Calculated properties

pyrochlore Cd₂Ru₂O₇; DFT (r2SCAN); computed band gap Eg: 0.48 eV
Mg₆Bi₃As (R3̄, #148); DFT (r2SCAN); computed band gap Eg: 0.72 eV
Zr₂CuGe₂ (C2/m, #12); hybrid DFT (HSE06); computed band gap Eg: 0.00 eV
Ba₃O₂(O₂) (C2/m, #12); DFT (r2SCAN); computed band gap Eg: 2.58 eV
Cd₃RhO₆ (R3̄, #148); hybrid DFT (HSE06); computed band gap Eg: 0.29 eV
Cs₃SiH₃I₂ (P3m1, #156); hybrid DFT (HSE06); computed band gap Eg: 3.77 eV
YbBO3 (R-3c); DFT (r2SCAN); computed band gap Eg: 0.70 eV
SrZnS2 (Pca21); DFT (r2SCAN); computed band gap Eg: 1.68 eV
CaLaO₂ (P4/nmm, #129); DFT (r2SCAN); computed band gap Eg: 0.00 eV
orthorhombic Gd₂TiO₅; hybrid DFT (HSE06); computed band gap Eg: 5.14 eV
CuGaAlPN₄ (I4̄, #82); hybrid DFT (HSE06); computed band gap Eg: 3.01 eV
Y4AgGa3 (P21/m); DFT (r2SCAN); computed band gap Eg: 0.00 eV
lanthanum oxyselenide (I4/mmm, #139); DD-RSH-CAM with spin-orbit coupling; computed band gap Eg: 3.79 eV
Cu₂Ti₂O₅ (P1̄, #2); DFT (r2SCAN); computed band gap Eg: 1.54 eV
Mg3B6C8 (P21/c); hybrid DFT (HSE06); computed band gap Eg: 1.35 eV
Cs₂Ag₄CdFe₆F₂₆ (C2/m, #12); hybrid DFT (HSE06); computed band gap Eg: 2.41 eV
CaMg3Nb5 (I4mm); DFT (r2SCAN); computed band gap Eg: 0.00 eV
La₂Y₂Te₇ (P4̄m2, #115), spin polarisation off; r2SCAN+rVV10; computed band gap Eg: 0.00 eV
SbAsS₃ (P1̄, #2); hybrid DFT (HSE06); computed band gap Eg: 2.31 eV; vs observed: SbAsS3 (amorphous): optical gap = 1.93 eV (film, 298 K, indirect allowed Tauc fit, as-prepared, optical transmission)
YFeSc2O6 (Pc); r2SCAN+U; computed band gap Eg: 2.77 eV
alpha-bismuth niobate; DD-r2SCANH with spin-orbit coupling; computed band gap Eg: 4.62 eV; vs observed: optical gap = 3.08 eV (at an unstated temperature, by diffuse reflectance, on a polycrystal)
CuAl3As2Se2 (P-4m2); hybrid DFT (HSE06); computed band gap Eg: 2.03 eV
Ca₆Pt₅RhF₂₄ (P1̄, #2); hybrid DFT (HSE06); computed band gap Eg: 0.00 eV
CrSnSeO₄ (P1̄, #2); r2SCAN+U+rVV10; computed band gap Eg: 1.71 eV
MoNi₂Si₂ (P2₁/c, #14); DFT (r2SCAN); computed band gap Eg: 0.00 eV
Cr₂ZrGeS₆ (Fdd2, #43); hybrid DFT (HSE06); computed band gap Eg: 1.02 eV
Ba₂IrO₅ (Pnma, #62); hybrid DFT (HSE06); computed band gap Eg: 2.01 eV
VBO₄ (C222₁, #20); hybrid DFT (HSE06); computed band gap Eg: 4.43 eV
Ba₂Sb₂Te₅ (P2₁, #4); HSEsol; computed band gap Eg: 0.51 eV
CaAl2O4 (Cmcm); hybrid DFT (HSE06); computed band gap Eg: 6.27 eV
enargite-type copper selenophosphate; DFT (r2SCAN); computed band gap Eg: 0.34 eV; vs observed: band gap = 1.35 eV (optical band gap)
Ti₄Fe₃Pd₄Sn₄ (P4̄3m, #215); DFT (r2SCAN); computed band gap Eg: 0.00 eV